| compound | symmetry | system | functional | remark | average volume per atom [Å³/atom] | measured |
|---|---|---|---|---|---|---|
| Pb3GdHo2Li3 | Imm2 | - | PBE+U | - | 24.2 | - |
| sulfur | P3121 | - | DFT-PBE | doubtful: it relaxed to a cell whose proportions differ from the given one's by over 8% | 33.1 | S (Fddd): volume 25.52 Å³/atom (diffraction) |
| ZrSnSe4 | P-3m1 | - | MACE-MPA-0+D3(BJ) (machine-learned potential) | - | 25.1 | - |
| NiPdMnFe | Pmmm | - | MACE-MPA-0 (machine-learned potential) | - | 13.2 | - |
| GeSn2N4 | Pm | - | DFT-PBE | - | 15.5 | - |
| Ga3PAs2 | Cm | +1.2% uniaxial strain along [001] | DFT-PBE | - | 22.9 | - |
| Nb2Ta3C5 | R-3m | +2% uniaxial strain along [11-20] | DFT-PBEsol | - | 11.1 | - |
| TaBaO3 | Pm-3m | - | DFT-PBE | - | 13.9 | - |
| MoHfN2 | P-6m2 | - | r²SCAN+SOC | - | 12.6 | - |
| KBiTe2 | R-3m | -0.8% biaxial strain in the (0001) plane | DFT-PBE | - | 37.7 | - |
| cesium silver antimony iodide | P4/mmm | - | WC | - | 41.9 | - |
| Ni4CoSi10 | I4/m | at 2.5 GPa | SevenNet-l3i5 (machine-learned potential) | - | 13.0 | - |